First-principles data

Calculations on Na2SeSnTe (P21/m, No. 11) with PBEsol yield an average volume per atom of 31.9 Å³/atom. With SevenNet-l3i5 (machine-learned potential), we obtain for Ge5SiSn6 (P3m1, No. 156) (ε_biax = -1.6% in the (0001) plane) an average volume per atom of 28.9 Å³/atom. Calculations on epsilon-titanium(II) oxide (ε_biax = -0.75% in the (0001) plane) with PET-OMat-S (machine-learned potential) yield an average volume per atom of 10.4 Å³/atom. When unstrained TiO (Fm-3m) is measured, the volume is 9.89 Å³/atom (diffraction). With HSE06+D3, we obtain for Mg2In2S3Te2 (P-3m1) an average volume per atom of 26.1 Å³/atom. Calculations on C6H4BrNO (P21, No. 4) (under an applied pressure of 8 GPa) with rVV10 yield an average volume per atom of 9.0 Å³/atom. Experimentally, C6H4BrNO (P21) at ambient pressure has a volume of 11.84 Å³/atom (100 K, diffraction). Calculations on ilmenite-type zinc metatitanate (R-3, No. 148) (uniaxial strain ε = -0.5% along [0001]) with HSE06 yield an average volume per atom of 10.3 Å³/atom. Calculations on HfNbO6Pb2 (P4/mmm, No. 123) with r²SCAN yield an average volume per atom of 13.8 Å³/atom. With r²SCAN, we obtain for ordered Al0.875In0.125N (P-3m1, No. 164) an average volume per atom of 9.0 Å³/atom.